CoIrV₂Ge₂ (Pm), Ru dopant on an Ir site (site 3 of 4), site fraction 1/8; HSE; calculated widest gap near the Fermi level 1.246 eV; calculated gap between filled and empty levels 0.000 eV
ordered InSe₀.₅S₀.₅ (P6₃mc), Sn dopant on an In site (site 1 of 4), site fraction 1/24; HSE06+D3(BJ); calculated widest gap near the Fermi level 0.868 eV; calculated gap between filled and empty levels 0.000 eV
Ta₂Zn₃O₈ (C2/c), As dopant on a Zn site (site 1 of 2), site fraction 1/6; HSE; calculated widest gap near the Fermi level 2.351 eV; calculated gap between filled and empty levels 1.569 eV; net spin moment of the cell 1 μB; largest spin moment on one atom 0.401 μB [expt.: undoped Ta2Zn3O8 (C2/c): band gap = 4.5 eV (powder, UV-Vis diffuse reflectance)]
Sc3GaAl2N6 (P-3m1), neutral Sc vacancy (site 1 of 2), 48-atom cell; HSE (remark: doubtful: the moment doesn't fit the electron count, so bands are partly filled on this k-mesh); calculated widest gap near the Fermi level 1.420 eV; calculated gap between filled and empty levels 0.000 eV; net spin moment of the cell 2.5 μB; largest spin moment on one atom 0.312 μB